formula  space group  theory  remark  ΔHf [eV per atom]  experiment
α-silicon nitride  P31c, No. 159  SCAN  doubtful: it includes the strain energy of another functional's geometry  -1.34  formation enthalpy -828.7 kJ/mol (powder, 298.15 K, fluorine combustion calorimetry)
Fe₂PtCo  Pmmm, No. 47  r2SCAN meta-GGA  doubtful: it includes the strain energy of another functional's geometry  -0.15  -
CsAgF2  P4/mmm  r2SCAN+D3(BJ)  -  -1.79  -
Cu₆SeTe₅  Cm, No. 8  MACE-MPA-0 (machine-learned potential)  -  -0.06  -
Bi₅Sb₃  R3m, No. 160  PET-OMAD-S (machine-learned potential)  -  0.00  -
SnS2  P63/mmc  RPBE  doubtful: it includes the strain energy of another functional's geometry  0.03  SnS2 (P-3m1): formation enthalpy -167 kJ/mol (298 K)
barium nickel vanadate (BaNi₂V₂O₈)  R3̄, No. 148  PBE+U  -  -2.29  -
germanium selenide (GeSe)  Ibam, No. 72  vdW-DF-cx  -  -0.18  GeSe (Pnma): formation enthalpy -50.3 kJ/mol (298.15 K)